DFT results

compound & symmetry & theory & volume [Å³ per atom] & experiment \\
\hline
ZnCdO2 & P4/mmm & optB88-vdW & 11.8 & - \\
ordered Ga0.5Al0.5As0.5P0.5 & Pmc21 & DFT (LDA) & 21.2 & - \\
NaCl-type thallous iodide & - & DFT-PBE & 45.2 & TlI (Pm-3m): volume = 36.99 Å³/atom (diffraction) \\
Ga2AlPSb2 & P3m1 & PET-OMAD-S (machine-learned potential) & 25.8 & - \\